Lattice constant c: theory against experiment

### Ti2Cu (I4/mmm)
| source | value | notes |
|---|---|---|
| r2SCAN | 10.69 Å | calculated |
| expt. | 10.786 Å | - |

### SrAu3Ge (P4/nmm)
| source | value | notes |
|---|---|---|
| r2SCAN | 5.542 Å | calculated |
| expt. | 5.494 Å | 295 K, diffraction |
| expt. | 5.51 Å | 110 K, diffraction |
| expt. | 5.508 Å | P4/nmm superstructure of CeMg2Si2 type, 298 K |

### UO2F2 (R-3m)
| source | value | notes |
|---|---|---|
| rVV10 | 14.87 Å | calculated |
| r²SCAN+D3(BJ) | 15.35 Å | calculated |
| expt. | 15.66 Å | UO2F2 type |
| expt. | 15.669 Å | - |
| expt. | 15.72 Å | - |
| expt. | 15.692 Å | diffraction |

### RbYbSe2 (R-3m)
| source | value | notes |
|---|---|---|
| HSE06 | 23.81 Å | calculated |
| PBEsol | 23.56 Å | calculated |
| expt. | 23.643 Å | single crystal, 200 K, single-crystal X-ray diffraction |

### Cu3Ge (P63/mmc)
| source | value | notes |
|---|---|---|
| r2SCAN | 4.168 Å | calculated |
| expt. | 7.499 Å | D0_18, phase stable above 636 C |

### BaGd2PdO5 (P4/mbm)
| source | value | notes |
|---|---|---|
| PBE+U | 5.928 Å | calculated |
| PBEsol | 5.833 Å | calculated |
| expt. | 5.873 Å | diffraction |

### Eu2PI (R-3m)
| source | value | notes |
|---|---|---|
| PBEsol | 22.25 Å | calculated |
| expt. | 23.126 Å | anti-NaFeO2 type |

### MnSn2 (I4/mcm)
| source | value | notes |
|---|---|---|
| PBEsol | 5.318 Å | calculated |
| HSE06 | 5.541 Å | calculated |
| PBE0 | 5.533 Å | calculated |
| vdW-DF3-opt2 | 5.381 Å | calculated |
| r2SCAN | 5.605 Å | calculated |
| expt. | 5.445 Å | CuAl2 (C16) type, X-ray diffraction |
| expt. | 5.447 Å | diffraction |

### aleksite (PbBi2S2Te2)
| source | value | notes |
|---|---|---|
| rVV10 | 40.67 Å | calculated |
| expt. | 39.83 Å | 21-layer polytype |

### HoB2 (P6/mmm)
| source | value | notes |
|---|---|---|
| PBEsol | 3.793 Å | calculated |
| PBE0 | 3.814 Å | calculated |
| PBE | 3.835 Å | calculated |
| HSE06 | 3.815 Å | calculated |
| r2SCAN | 3.828 Å | calculated |
| expt. | 3.815 Å | polycrystal, powder X-ray diffraction |

### ThCr2Si2 (I4/mmm)
| source | value | notes |
|---|---|---|
| PBEsol | 10.35 Å | calculated |
| expt. | 10.577 Å | ThCr2Si2 type, X-ray diffraction |

### TaSnS2 (P63/mmc)
| source | value | notes |
|---|---|---|
| r2SCAN | 17.52 Å | calculated |
| PBEsol | 17.42 Å | calculated |
| PBE | 17.69 Å | calculated |
| expt. | 17.434 Å | 295 K |

### Rb2KMnF6 (I4/mmm)
| source | value | notes |
|---|---|---|
| PBE+U | 9.34 Å | calculated |
| expt. | 9.16 Å | subcell; extra reflections indicate a superstructure, X-ray powder diffraction |

### GdPt2Sn (P63/mmc)
| source | value | notes |
|---|---|---|
| PBEsol | 9.002 Å | calculated |
| expt. | 9.065 Å | X-ray diffraction |

### NaPdPS4 (I4/mcm)
| source | value | notes |
|---|---|---|
| r2SCAN | 12.36 Å | calculated |
| expt. | 12.231 Å | diffraction |

### Tl2TiF6 (P-3m1)
| source | value | notes |
|---|---|---|
| r2SCAN | 4.756 Å | calculated |
| PBEsol | 4.779 Å | calculated |
| PBE | 4.957 Å | calculated |
| expt. | 4.856 Å | powder X-ray diffraction |